First-principles data

| crystal | space group | case | theory | remark | calculated Eg^dir [eV] | expt. |
|---|---|---|---|---|---|---|
| Cs2TeI6 | Fm-3m | +1% uniaxial strain along [111] | PBE0@PBE | - | 2.811 | - |
| ordered In0.5Al0.5YN2 | P3m1, No. 156 | +1% biaxial strain in the (0001) plane, other dimensions held | LDA | - | 1.184 | - |
| B1 PbSe | - | - | GW (G₀W₀@LDA) | - | 0.522 | smallest direct gap = 0.29 eV (rocksalt, 300 K) |
| zinc-blende Si0.5Ge0.5 | F-43m, No. 216 | - | r²SCAN | - | 2.075 | - |
| Sn3S2Se4 | P3m1 | - | PBE+D3(BJ) | - | 0.883 | - |
| B4AlNP4 | R3m, No. 160 | - | PBEsol0 | - | 3.485 | - |
| TaLa2LiO6 | P2_1/c, No. 14 | -1% biaxial strain in the (001) plane | PBEsol | - | 3.970 | - |
| CrSrO4 | I4_1/amd, No. 141 | - | LAK | - | 2.658 | - |
| Ge2Si | Imm2, No. 44 | - | GW (G₀W₀@PBEsol) | - | 1.487 | - |
| B1 PbS | - | - | GW (G₀W₀@PBE) | - | 0.786 | smallest direct gap = 0.41 eV (rocksalt, 300 K) |
| Ga2AlB2N5 | Imm2 | - | r²SCAN | - | 3.373 | - |
| ordered In0.5Al0.25Ga0.25N | P3m1, No. 156 | -0.8% uniaxial strain along [11-20] | PBE0@PBE | - | 2.336 | - |
| w-BN | P63mc | +2% biaxial strain in the (11-20) plane, other dimensions held | TPSS | - | 8.277 | BN (hexagonal (h-BN), P63/mmc): smallest direct gap = 6.4 eV (film, 300 K, photocurrent spectroscopy) |
| cubic GeTe | Fm-3m, No. 225 | - | HSE06 | doubtful: the step to a band edge, which was taken from another method's bands, may not hold here | 0.577 | - |
| SiCO4 | P2_1, No. 4 | -1.2% biaxial strain in the (001) plane | HSE06@PBE | - | 8.517 | - |
| cubic RbGeI3 | - | at 1 GPa | PBE | - | 0.409 | - |
| Al5GaN3P3 | Cm, No. 8 | -0.5% biaxial strain in the (001) plane | PBE0@PBE | - | 1.695 | - |
| NbAlC2 | P6_3mc, No. 186 | - | PBEsol | - | 0.405 | - |
| ordered ZnS0.5Se0.5 | P3m1, No. 156 | -2.4% biaxial strain in the (0001) plane | HSE06@PBE | - | 2.530 | - |
| W4S5Se3 | P1 | - | GW (G₀W₀@PBE) | - | 1.501 | - |
| Ga2SeS | - | sheet, +1% biaxial strain in its plane | HSE06@PBE | - | 2.744 | - |
| In5BN6 | P31m, No. 157 | - | PBEsol | doubtful: the gap is so narrow that the bands may be crossed or inverted | 0.124 | - |
| tetragonal TiBaO3 | P4mm, No. 99 | -3% uniaxial strain along [001], other dimensions held | HSE06 | - | 3.667 | unstrained TiBaO3 (tetragonal, P4mm): smallest direct gap = 3.13 eV (single crystal, 298 K, from k^2 extrapolation, optical absorption edge) |
| ordered CdS0.5Se0.5 | P3m1, No. 156 | - | PBE0 | - | 2.298 | - |
| ZnCd5O6 | P-3m1, No. 164 | - | HSE06 | - | 1.060 | - |
| ordered Sn0.5Ge0.5O2 | P2_1/c, No. 14 | +1.6% biaxial strain in the (001) plane | GW (G₀W₀@PBE) | - | 1.528 | - |
| SnAg2F6 | P-31m, No. 162 | - | HSE06 | - | 3.429 | - |
| Zr2LaKO6 | I-42m, No. 121 | -0.8% biaxial strain in the (001) plane | PBEsol | - | 3.574 | - |
| Ta2ScYO8 | Cm, No. 8 | - | HSE06 | - | 5.478 | - |
| ordered Cd0.25Zn0.75S | P3m1, No. 156 | +0.75% biaxial strain in the (10-10) plane | HSE06@PBE | - | 2.433 | Cd0.25Zn0.75S (alloy, P63mc): band gap = 3.2 eV (film, optical absorption) |
| AlGaO3 | R3, No. 146 | +1% biaxial strain in the (0001) plane | HSE06@PBE | - | 5.604 | AlGaO3 (alloy, R-3c): band gap = 6.45 eV (film, XPS energy-loss onset) |
| Cs4Au6S5 | P31m | - | HSE06@PBE | - | 3.155 | - |